Experimentally, unstrained SiC (R3m) has a volume of 10.36 Å³/atom (diffraction). We ran GFN1-xTB (tight binding) on SiC (silicon carbide) (P-4m2) ((001) in-plane biaxial strain of -0.5%) and found that its volume is 11.3 Å³/atom.